Computed values

Calculations on Mo1 Nb1 S2 Se2 (#156) (4/4 superlattice) with optB88-vdW (remark: doubtful: it includes the strain energy of another functional's geometry) yield a formation energy of -0.9 eV per atom.
Calculations on S1 Se2 Sn4 Te1 (#6) with DFT-LDA yield a formation energy of -0.4 eV per atom.
With DFT (PBEsol), we obtain for As4 Pd1 Pt1 (#5) (2/2 superlattice) a formation energy of -0.3 eV per atom.
With DFT (PBE), we obtain for In2Al2As3Sb (C2) a hole effective mass (harmonic mean over directions) of 0.115 m₀.
With DFT (r2SCAN), we obtain for a sheet of WS2 (two layers, parallel, S over a hollow) (remark: doubtful) an ionization potential of 5.5 eV.
With DFT (PBEsol), we obtain for K1 Li1 Nb1 O6 Ta1 (#146) (1/1 superlattice) (remark: doubtful) a hole effective mass (harmonic mean over directions) of 1.889 m₀.
Calculations on Mn1 Ni1 (#187) with PW91 (remark: doubtful) yield an average volume per atom of 11 Å^3/atom. In experiments on Mn1 Ni1 (P4/mmm), the volume is 11.89 Å³/atom (diffraction).
Calculations on a 2D slab of Bi1 Sb1 Te3 (bilayer, 180° twist, Te on top of Te) with DFT-LDA yield a calculated bandgap of 0.6 eV.
Calculations on a 2D slab of Bi2 Se1 Te2 with rev-vdW-DF2 (remark: doubtful) yield an ionization potential of 6.1 eV.
Calculations on hcp cobalt with DFT (PBEsol) yield a highest spin magnetic moment among all atomic sites of 1.552 μB, an intraband plasma frequency ω_p (isotropic average) of 6.327 eV, an unscreened plasma energy in the basal plane of 6.097 eV, a Drude plasma frequency for light polarized along c of 6.764 eV, a directionally averaged resistivity–mean free path product of 6.049 10⁻¹⁶ Ω m² and an in-plane ρλ product of 7.059 10⁻¹⁶ Ω m². When it is measured, the ordered moment is 1.72 μB (for Co, 0 K, neutron diffraction) and the plasma energy is 3.97 eV (Drude fit by eye to infrared optical constants). When Co (P63/mmc) is measured, the product of resistivity and mean free path is 12.2 10⁻¹⁶ Ω m² (film, by Fuchs' model, Fuchs-Sondheimer fit of resistivity against thickness).
With DFT (PBE), we obtain for Co4 Mn2 Sb1 Ti1 (#129) (2/2 superlattice) a magnetic moment of 1.4 μB/atom.
With DFT (PBE), we obtain for Al2Ga2P3As (Amm2) (1 + 1 superlattice) (remark: doubtful) an effective mass of electrons of 0.19 m₀.
With DFT (PBEsol), we obtain for Ge1 Hf2 O8 Si1 (#82) an average volume per atom of 10 Å^3/atom.
Calculations on a sheet of GaS (two layers, parallel, S over S) with optB88-vdW yield an adhesion energy between the two layers of 0.265 J/m2.
With hybrid DFT (HSE06), we obtain for a 2D slab of gallium selenide (parallel bilayer, Se-on-Ga stacking) an ionization potential of 6.0 eV.
With DFT (PBE), we obtain for In4P2SbAs (P-4m2) (1 + 1 superlattice) a D_calc of 5.035 g/cm3, a mean distance to the closest neighbouring atom of 2.650 Å, an a-axis length of 4.374 Å, a c-axis lattice parameter of 12.38 Å, an average distance d_avg from Sb to the 4 nearest atoms of 2.810 Å and an average distance d_avg from As to the 4 nearest atoms of 2.675 Å.